Task: estimate the vdW-DF-cx result for TaWMo2C4 (No. 156) (remark: doubtful: it includes the strain energy of another functional's geometry).
Answer: formation energy per atom -0.25 eV/atom

Q: What does hybrid DFT (HSE06) give for PbSnPo2 (No. 166)?
A: The formation energy per atom is -0.25 eV/atom.

Task: estimate the DFT (PBEsol) result for PbSn5SeS5 (No. 1).
Answer: formation energy per atom -0.47 eV/atom

Task: estimate the r2SCAN+D4 result for AgNCO (No. 11) (remark: doubtful: it includes the strain energy of another functional's geometry).
Answer: formation energy per atom -0.32 eV/atom
Measurements on it find a formation enthalpy of -21.2 kcal/mol (cyanate, single crystal).

Task: estimate the DFT (PBEsol) result for V8Co3Pd9 (No. 8) (remark: doubtful).
Answer: formation energy per atom -0.16 eV/atom

Q: What does hybrid DFT (HSE06) give for Ag5Te2Se (No. 15) (remark: doubtful: it includes the strain energy of another functional's geometry)?
A: The formation energy per atom is -0.07 eV/atom.

Q: What does PET-OMAD-S (machine-learned potential) give for CaMg5Y4 (No. 123)?
A: The formation energy per atom is -0.10 eV/atom.

Q: What does DFT (r2SCAN) give for Cd3PbS4 (No. 221) (remark: doubtful: it includes the strain energy of another functional's geometry)?
A: The formation energy per atom is -0.65 eV/atom.

Task: estimate the DFT (LDA) result for CsPdBr3 (C2/c) (remark: doubtful: it includes the strain energy of another functional's geometry).
Answer: formation energy per atom -1.24 eV/atom

Task: estimate the WC result for M'-LuTaO4 (remark: doubtful: it includes the strain energy of another functional's geometry).
Answer: formation energy per atom -3.28 eV/atom

Q: What does PET-MAD-S 1.6 (machine-learned potential) give for HfTa2Si2 (No. 127)?
A: The formation energy per atom is -0.70 eV/atom.

Task: estimate the DFT (r2SCAN) result for Ca2Y4Au4ZnAgIn6 (Imm2).
Answer: formation energy per atom -0.74 eV/atom

Task: estimate the r2SCAN+D3(BJ)-ATM result for ordered Cd0.6Zn0.4Te0.2Se0.8 (No. 8).
Answer: formation energy per atom -0.71 eV/atom

Q: What does PBEsol+D3(BJ) give for ordered LaAs0.5Sb0.5 (No. 123) (remark: doubtful: it includes the strain energy of another functional's geometry)?
A: The formation energy per atom is -1.28 eV/atom.

Q: What does rVV10 give for Te2As2S (No. 166)?
A: The formation energy per atom is -0.08 eV/atom.

Q: What does r2SCAN+rVV10 give for Sr2SnO4 (No. 138)?
A: The formation energy per atom is -2.72 eV/atom.

Task: estimate the hybrid DFT (HSE06) result for γ-TeO2.
Answer: formation energy per atom -0.94 eV/atom
In experiments on TeO2 (P43212), the formation enthalpy is -322.7 kJ/mol, or -1.115 eV/atom (298.15 K).

Task: estimate the hybrid DFT (HSE06) result for VO2 (Cmcm) (remark: doubtful: it includes the strain energy of another functional's geometry).
Answer: formation energy per atom -2.57 eV/atom
As measured, VO2 (P21/c) has a formation enthalpy of -716.1 kJ/mol (298 K).

Task: estimate the DFT (r2SCAN) result for L12 TmPt3.
Answer: formation energy per atom -0.93 eV/atom
When it is measured, the formation enthalpy is -364.4 kJ/mol (powder, direct synthesis calorimetry).

Task: estimate the MACE-MPA-0 (machine-learned potential) result for Ca3Sn2PbHg3O6Cl6 (Cm).
Answer: formation energy per atom -1.64 eV/atom

Task: estimate the SevenNet-0 (machine-learned potential) result for ordered ZrI0.5Cl0.5Br2 (No. 38) (remark: doubtful: it includes the strain energy of another functional's geometry).
Answer: formation energy per atom -1.49 eV/atom

Task: estimate the HSE06+D3(BJ) result for a free-standing 2D crystal of ordered SnS1.6Se0.4 (No. 12) (1 layer thick) (remark: doubtful: it includes the strain energy of another functional's geometry).
Answer: formation energy per atom -0.47 eV/atom

Q: What does hybrid DFT (HSE06) give for Mg2Cd3S4Se (R3m)?
A: The formation energy per atom is -1.08 eV/atom.

Q: What does hybrid DFT (HSE06) give for V2Ru (No. 164) (remark: doubtful: it includes the strain energy of another functional's geometry)?
A: The formation energy per atom is -0.47 eV/atom.

Task: estimate the OFR2 result for TaPt2Pd (No. 59) (remark: doubtful: it includes the strain energy of another functional's geometry).
Answer: formation energy per atom -0.70 eV/atom

Task: estimate the MACE-MPA-0 (machine-learned potential) result for Hf3C2O (No. 12).
Answer: formation energy per atom -1.63 eV/atom

Q: What does DFT (PBEsol) give for Mn5Fe7Co2Ge2 (No. 6)?
A: The formation energy per atom is -0.01 eV/atom.

Task: estimate the DFT (r2SCAN) result for Mn2CrGeN (No. 140) (remark: doubtful).
Answer: formation energy per atom -0.24 eV/atom

Task: estimate the DFT (r2SCAN) result for V3Se3S (Cm).
Answer: formation energy per atom -1.08 eV/atom

Q: What does RPA@r2SCAN give for AsP2S6 (P-31m)?
A: The formation energy per atom is -0.06 eV/atom.

Task: estimate the r2SCAN+rVV10 result for Sc3Pt2Ag3 (No. 189) (remark: doubtful: it includes the strain energy of another functional's geometry).
Answer: formation energy per atom -0.75 eV/atom

Task: estimate the DFT (LDA) result for Cs2IrClBr5 (No. 107) (remark: doubtful: it includes the strain energy of another functional's geometry).
Answer: formation energy per atom -1.40 eV/atom